First-principles data

| Formula | Symmetry | Case | experiment | Functional | Result |
|---|---|---|---|---|---|
| orthorhombic Ta₂O₅ | Pmm2, #25 | - | Ta2O5 (Pmmm): volume 12.73 Å³/atom (diffraction) | DFT-PBE | mean atomic volume 12.5 Å3/atom |
| InCl3 | - | sheet | - | DFT-r2SCAN | computed direct band gap 4.632 eV |
| tetragonal AlGaIn₂As₄ | P-4m2, #115 | - | - | DFT-HSE06 | computed direct band gap 0.666 eV |
| cubic SnTi₃ | Pm-3m, #221 | +1.5% uniaxial strain along [001] | - | SCAN | electronic DOS in a window of about ±0.2 eV centered on the Fermi energy 1.211 states/eV per atom; Fermi-surface average of v_F 1.932 10⁵ m/s |